Formula	Space group	Case	Functional	Remark	Result	experiment
Ti3Al	I4/mmm	-	LDA	-	density of states within about 0.2 eV of the Fermi level 1.026 states/eV per atom; mean Fermi velocity 2.381 10⁵ m/s; energy relative to the P63/mmc structure 26.53 meV/atom	-
HfV3P2	I4mm	biaxially strained by +1.5% in the (110) plane	MS-B86bl	-	volume 14.3 Å³ per atom	-
CdCN2	R-3m	-	LDA	-	formation energy 1.34 eV per atom	-
MgGaAsO	Pca21	-	r2SCAN	-	density 4.558 g/cm³; mean distance to the nearest neighbour 2.103 Å; lattice constant a 6.245 Å; lattice constant b 7.185 Å; lattice constant c 6.006 Å; mean distance from the As site to its 4 nearest neighbours 2.459 Å	-
Ba3Sc2O7	I4/mmm	-	r2SCAN	-	density of states within about 0.4 eV of the Fermi level 0.949 states/eV per atom	-
SnCd4Se2Te3	R3m	-	PET-MAD-S 1.6 (machine-learned potential)	-	formation energy -0.47 eV per atom	-
ZrMoZn6	P4/mmm	-	HISS	without LO-TO splitting	highest zone-center phonon 227 cm⁻¹	-
BeO	P42/mnm	biaxially strained by -1.2% in the (100) plane	rSCAN	-	calculated band gap 8.19 eV	unstrained BeO (P63mc): band gap = 10.4 eV
Cd3Ga3As3SeS2	Cm	with the lattice vectors of Cd3Ga3Sb3SeS2	HSE06	-	calculated band gap 0.48 eV	-
ordered In0.8Al0.2P0.6Sb0.4	Imm2	P = 2 GPa	HSE06	-	calculated band gap 0.87 eV	-
MoAgGa2	P4/mmm	-	LDA	-	density of states within about 0.2 eV of the Fermi level 0.537 states/eV per atom	-
beta-ZrSi	Cmcm	-	r²SCAN-L	-	calculated band gap 0.00 eV	ZrSi (B27, Pnma): band gap = 0 eV (metallic, no gap)
rock-salt SnTe	-	biaxially strained by -1% in the (111) plane	N12	-	energy relative to the unstrained cell 1.404 meV/atom; mean in-plane stress, positive in tension -0.666 GPa	-
InAl2N3	P3m1	-	r2SCAN	without LO-TO splitting	highest zone-center phonon 804 cm⁻¹	-
Pb4O2F2IBr	Cmm2	-	PBEsol	-	mean electronic relative permittivity 5.766; long-wavelength refractive index (mean over directions) 2.401	-
HfPtS4	P-3m1	+2% biaxial strain parallel to (0001), zero out-of-plane strain	HSE06+D3	-	calculated band gap 1.60 eV	-
MoPtNi2	I4/mmm	-	PET-OMat-S (machine-learned potential)	-	shear modulus (Hill average) 88.92 GPa; Young's modulus (Hill average) 237.1 GPa; elastic constant C11 330.1 GPa; elastic constant C12 206.4 GPa; elastic constant C13 193.7 GPa; elastic constant C33 288.8 GPa	-
SiS	Cmc21	biaxially strained by +2% in the (010) plane	r²SCAN+D3(BJ)	-	energy relative to the unstrained cell 7.075 meV/atom; mean in-plane stress, positive in tension 2.539 GPa	-
Ba2CrO4	I4/mmm	-	MVS	-	density of states within about 0.2 eV of the Fermi level 0.472 states/eV per atom; spin polarisation near the Fermi level 100 %; largest spin moment on one atom 2.086 μB	-
Pt3Ge2	P-3m1	-	PBEsol	-	volume 16.8 Å³ per atom	Pt3Ge2 (Pnma): volume = 15.83 Å³/atom (diffraction)
Mo6RuAg	Pm-3	-	BEEF-vdW	-	formation energy 0.26 eV per atom	-
CuSn2As3	Cc	-	PET-MAD-S 1.6 (machine-learned potential)	without LO-TO splitting	highest zone-center phonon 235 cm⁻¹	-
Y4AsP2Te	Cmmm	-	HSE06	-	formation energy -1.78 eV per atom	-
ordered Mg0.5Zn0.5S0.5Se0.25Te0.25	Pm	-	PET-OMat-S (machine-learned potential)	-	transverse speed of sound in a polycrystal 2.310 km/s; elastic Debye temperature 264.1 K	-
Ta10AgAu	C2/m	-	BEEF-vdW	-	density of states within about 0.4 eV of the Fermi level 1.007 states/eV per atom; energy of mixing from Ta5Au and Ta5Ag in the Cmmm structure -1.959 meV/atom	-
ordered In0.5Ga0.25Al0.25P	Cm	-	SOGGA11	-	highest zone-centre vibration of the computed cell 419.3 cm⁻¹	-
NbMoCo2	Cmmm	-	PBEsol	without LO-TO splitting	highest zone-center phonon 283 cm⁻¹	-
ordered MgSe0.5Te0.5	R-3m	+1% [1-100] uniaxial strain, lateral dimensions fixed	SOGGA11	-	energy relative to the unstrained cell 0.646 meV/atom; uniaxial stress, positive in tension 1.055 GPa	-
PbZn4Te2Se3	Cm	-	HSE06	-	calculated smallest direct gap 2.299 eV	-
KTlBa2Br6	R3	-	r2SCAN	without LO-TO splitting	highest zone-center phonon 130 cm⁻¹	-
Hg3Mg3ZnSe7	R3	-	PBEsol	doubtful	static dielectric constant 13.0	-
SrLaI5	C2/c	-	B3LYP	-	calculated band gap 3.64 eV	-